DFT results

When Nb6NiCu [Pm-3] is calculated with DFT-PBEsol, the Poisson's ratio (Hill average) is 0.314, the longitudinal speed of sound in a polycrystal is 5.828 km/s, the transverse speed of sound in a polycrystal is 3.035 km/s and the elastic Debye temperature is 400.8 K.
When Cr2SnC [R3m] is calculated with rMS-RPBEl, the density of states within about 0.2 eV of the Fermi level is 0.650 states/eV per atom, the mean Fermi velocity is 2.593 10⁵ m/s, the spin polarisation near the Fermi level is 34.84 % and the largest spin moment on one atom is 2.309 μB.
We ran PBEsol+DMFT on CrPt3Se8 [C2/m] and found that its largest lasting moment of a d shell in the paramagnet is 3.206 μB and its largest instantaneous moment of a d shell is 3.431 μB.
When Mg2Be4Se3Te3 [P3m1] is calculated with DFT-HSE06, the energy of formation is -0.77 eV/atom.
We ran MACE-MPA-0 (machine-learned potential) on BaLaNO [R3m] ((0001) in-plane biaxial strain of -2.4%, no out-of-plane cell relaxation) and found that its energy relative to the unstrained cell is 15.68 meV/atom and its mean in-plane stress, positive in tension is -5.570 GPa.
When PbCrF6 [I4/m] is calculated with DFT-PBEsol, the volume is 18.0 Å³/atom.
We ran DFT-r2SCAN on Pb2ZrSnO6 [P4/mmm] and found that its mean electron mass is 0.30 m_e.
We ran DFT-r2SCAN on LaY2O4 [Cmcm] (-1.5% biaxial strain in the (001) plane) (remark: doubtful: the average over energy may be far from the value at the Fermi level itself, and can even change the other way) and found that its density of states within about 0.4 eV of the Fermi level is 0.196 states/eV per atom.
We ran DFT-r2SCAN on Cd4ZnHgS6 [P1] and found that its hole mass (harmonic mean over directions) is 0.335 m_e.
When wurtz-stannite MgCu2SiS4 is calculated with CAM-B3LYP, the calculated band gap is 6.08 eV. Measurements on MgCu2SiS4 (Pmn21) find a band gap of 3.2 eV (powder, UV/Vis/NIR diffuse reflectance).
We ran DFT-r2SCAN on Nb2Ru [I4/mmm] and found that its reflectance at 589 nm is 59.20 %, its refractive index at 589 nm is 4.494, its extinction coefficient at 589 nm is 3.724, its refractive index at 193 nm is 1.071 and its extinction coefficient at 193 nm is 2.948.
We ran DFT-HSE06 on SrMg2Hg2 [I4/mmm] and found that its density of states within about 0.2 eV of the Fermi level is 0.489 states/eV per atom.
When CuAlS2 [R3m] is calculated with DFT-HSE06, the energy of formation is -0.86 eV/atom.
We ran DFT-r2SCAN on beta-WB [Cmcm] (+1.6% uniaxial strain along [010]) and found that its volume is 10.4 Å³/atom. Experimentally, unstrained WB (I41/amd) has a volume of 10.27 Å³/atom (diffraction).
When InAl3P4 [I4/mmm] is calculated with WC, the calculated band gap is 0.00 eV.
When KAg3HfTe4 [P-43m] is calculated with AM05, the volume is 34.6 Å³/atom.
We ran DFT-r2SCAN on Ti4CoCu [P4/mmm] and found that its density of states within about 0.2 eV of the Fermi level is 0.596 states/eV per atom, its spin polarisation near the Fermi level is 3.01 % and its largest spin moment on one atom is 1.169 μB.
We ran B3LYP on Cs2NaBi [P63/mmc] and found that its calculated band gap is 0.97 eV.
We ran DFT-r2SCAN on In2AlSb3 [Imm2] (remark: without LO-TO splitting) and found that its top optical phonon is 303 cm-1.
When V3Ge [Pm-3n] (at the lattice parameters of V3Sn) is calculated with PET-OMat-S (machine-learned potential), the lowest optical phonon at the zone centre (negative if imaginary) is 105.0 cm⁻¹.
We ran DFT-r2SCAN on FrCrS2 [R-3m] (noncoplanar tetrahedral spin state) and found that its largest spin moment on one atom is 2.826 μB and its energy relative to the parallel start is 55.41 meV per Cr atom.
We ran DFT (LDA) on Ni2CuAl4 [R-3m] (remark: doubtful: it includes the strain energy of another functional's geometry) and found that its energy of formation is -0.29 eV/atom.
When HfAlNbN3 [P-3m1] (P-3m1 order with 33% unlike pairs) is calculated with HSE12s (remark: doubtful: it includes the strain energy of another functional's geometry), the energy relative to the P3m1 order is 25.42 meV/atom.
We ran rVV10 on Pb6H18F2N2Pd [C2/m] and found that its volume is 15.2 Å³/atom.